| crystal | space group | system | functional | remark | cell volume per atom [Å³/atom] | lab value |
|---|---|---|---|---|---|---|
| Ru₂FePd₅ | I4/mmm | - | LDA | not the ground state | 13.6 | - |
| SnPb5Te6 | P-31m | - | PET-OMat-S (machine-learned potential) | - | 35.6 | - |
| Sn₃AsO₄F₃ | R3 | - | r²SCAN | - | 18.4 | - |
| Y₂Ge₂O₇ | C2/m | (001) biaxial strain, ε = +1% | PBEsol+SOC | - | 14.1 | unstrained Y2Ge2O7 (P41212): volume = 13.02 Å³/atom (diffraction) |
| Ba2NiHg | R3m | - | r²SCAN | - | 39.1 | - |
| alpha-TeO2 | P41212 | -1% biaxial strain in the (110) plane | SevenNet-l3i5 (machine-learned potential) | - | 15.4 | unstrained TeO2 (P41212): volume = 14.66 Å³/atom (diffraction) |
| NaSr₂AcTe₃Se | Pm | - | HSE06 | - | 35.4 | - |
| MgTiPtIr | F-43m | - | HSE12s | - | 14.9 | - |
| Rb₂ICl | Amm2 | - | HSEsol | - | 41.6 | - |
| PtAl₄Sn | P4/mmm | - | mBEEF | - | 19.5 | - |
| CsAlSe₃ | Cc | (001) biaxial strain, ε = -0.8% | B3LYP | - | 37.4 | - |
| V2Pd3 | I4/mmm | - | HSE06 | - | 14.0 | - |
| GeSi₃C₆ | Cm | pressure: 15 GPa | PBEsol | - | 9.1 | - |
| RaMgSbH | P3m1 | - | HSE06 | - | 27.1 | - |
| Sn2GeSi | Pmm2 | -0.75% biaxial strain in the (001) plane | PET-OMat-S (machine-learned potential) | - | 28.6 | - |
| CaMgAsO₄F | C2/c | - | SevenNet-l3i5 (machine-learned potential) | - | 12.7 | volume = 12.11 Å³/atom (diffraction) |